First-principles data

Q: What does GGA-PBEsol give for a (110)-oriented titanium mononitride surface (film thickness 4.5 Å)?
A: The average DOS within approximately ±0.2 eV of the Fermi level is 0.559 states/eV per atom.

Task: estimate the GGA-PBE result for TiNiSi<sub>4</sub> (R-3m).
Answer: average DOS within approximately ±0.2 eV of the Fermi level 0.363 states/eV per atom

Q: What does PBE+D3(BJ) give for Ga substituting for Si in willemite-II Si3N4 (I-43d) (8.33% Ga) (remark: doubtful)?
A: The total spin magnetic moment of the cell is 0.006 Bohr magnetons and the largest atomic spin magnetic moment is 0.000 Bohr magnetons.

Q: What does GGA-PBEsol give for SnGeSi<sub>2</sub>O<sub>8</sub> (Pmmm)?
A: The density ρ is 5.535 g/cm3, the mean nearest-neighbor separation is 1.834 Å, the lattice constant a is 2.869 Å, the lattice parameter b is 6.231 Å, the cell length c is 6.300 Å and the Ge–neighbour distance averaged over the 6 closest atoms is 1.887 Å.

Task: estimate the r²SCAN+D3(BJ) result for Ag incorporated on the Mg sublattice in T2-MgAl<sub>2</sub>C<sub>2</sub> (P-3m1) (substituted fraction x = 1/9).
Answer: calculated gap between the highest occupied and lowest unoccupied levels 0.000 eV

Task: estimate the GGA-PBEsol result for the (001) surface of pyrite-type PtP2 (Pa-3) (8.5 Å film).
Answer: mean nearest-neighbor separation 2.236 Å, slab thickness between the outermost nuclei 6.755 Å and minimum distance between any two atoms 2.184 Å

Task: estimate the MACE-MPA-0 (machine-learned potential) result for the (101) surface of TaP4 (P4/mmm) (5.4 Å film).
Answer: E<sub>surf</sub> 0.69 J/m2

Task: estimate the GGA-PBE result for a neutral As antisite on the Mn site in SrMn<sub>2</sub>As<sub>2</sub> (P-3m1) (biaxial ε<sub>∥</sub> = -1.6%, (0001) plane in the ordered lattice's basis, cell size 30 atoms).
Answer: mean outward NN displacement Δr around the defect 0.082 Å and maximum atomic displacement in the host lattice 0.441 Å

Q: What does GGA-PBEsol give for a (110)-oriented α-copper indium diselenide surface (film thickness 4.1 Å)?
A: The E<sub>vac</sub> − E<sub>VBM</sub> is 5.32 eV.
When CuInSe2 (I-42d) is measured, the ionisation energy is 5.65 eV (single crystal, (011) face, photoelectron spectroscopy).

Task: estimate the GGA-PBE result for a film, in (10-10) orientation, of palladium (thickness ~14 Å, Ag replacing the outermost Pd atoms).
Answer: average DOS within approximately ±0.2 eV of the Fermi level 1.861 states/eV per atom

Task: estimate the GGA-PBE result for Zr<sub>2</sub>Al (I4/mcm) (biaxially strained by -0.8% in the (001) plane).
Answer: average DOS within approximately ±0.4 eV of the Fermi level 1.054 states/eV per atom

Task: estimate the PBE+D3(BJ) result for a two-dimensional (2D) nanosheet of InSbTe<sub>3</sub> (R3m) (1L).
Answer: mean nearest-neighbor separation 2.975 Å, thickness t measured between outermost atomic centres 7.133 Å and lattice constant a 4.250 Å

Q: What does GGA-PBE give for Sr<sub>2</sub>ZrPbO<sub>6</sub> (P4/mbm)?
A: The m<sub>e</sub>* is 0.33 mₑ.

Task: estimate the r²SCAN result for a (001)-oriented θ-aluminum oxide surface (film thickness 5.5 Å).
Answer: E<sub>vac</sub> − E<sub>CBM</sub> 2.98 eV
When Al2O3 (phase not stated) is measured, the electron affinity is 1 eV.

Q: What does GGA-PBEsol give for the (001) surface of tetragonal WSi2 (I4/mmm) (15.7 Å film)?
A: The average DOS within approximately ±0.2 eV of the Fermi level is 0.399 states/eV per atom.

Task: estimate the GGA-PBE result for Sb incorporated on the Se sublattice (site 2 of 3) in ordered CuS<sub>0.5</sub>Se<sub>0.5</sub> (P3m1) (x_Sb = 11.1%).
Answer: average DOS within approximately ±0.4 eV of the Fermi level 0.335 states/eV per atom

Q: What does LDA give for a (100)-oriented CaFe<sub>2</sub>PAs surface (I4mm) (film thickness 5.7 Å) (remark: doubtful)?
A: The E<sub>surf</sub> is 2.05 J/m2.

Task: estimate the HSE06@PBE result for P incorporated on the O sublattice (site 4 of 4) in Y<sub>2</sub>TaNbO<sub>8</sub> (C2) (substituted fraction x = 1/16).
Answer: calculated gap between the highest occupied and lowest unoccupied levels 1.232 eV, total spin magnetic moment of the cell 1 Bohr magnetons and largest atomic spin magnetic moment 0.259 Bohr magnetons

Q: What does GGA-PBEsol give for the (001) surface of RuNiSi2 (P21) (9.1 Å film)?
A: The mean nearest-neighbor separation is 2.354 Å, the slab thickness between the outermost nuclei is 7.540 Å and the minimum distance between any two atoms is 2.333 Å.

Q: What does GGA-PBEsol give for a neutral Ge antisite on the C site (site 2 of 2) in ordered Ge<sub>0.5</sub>Si<sub>4.5</sub>C (Pm) (24-atom supercell, elemental reference states)?
A: The ΔE<sub>f</sub> is 0.51 eV.

Q: What does GGA-PBE give for a (100)-oriented ZrNiSi<sub>2</sub> surface (Pmn2<sub>1</sub>) (film thickness 3.9 Å) (remark: doubtful)?
A: The average DOS within approximately ±0.2 eV of the Fermi level is 0.446 states/eV per atom.

Task: estimate the SevenNet-l3i5+D3(BJ) (machine-learned potential) result for a neutral O interstitial in Al2AsPO8 (P222) (24-atom cell, from the pure elements).
Answer: ΔE<sub>f</sub> 1.05 eV

Task: estimate the LDA result for Ni2GeSi (P21/m) (remark: doubtful: it includes the strain energy of another functional's geometry).
Answer: E<sub>f</sub> -0.42 eV/atom

Task: estimate the GGA-PBE result for ZrTi<sub>2</sub>N<sub>3</sub> (Immm).
Answer: volume per atom 10.5 Å³ per atom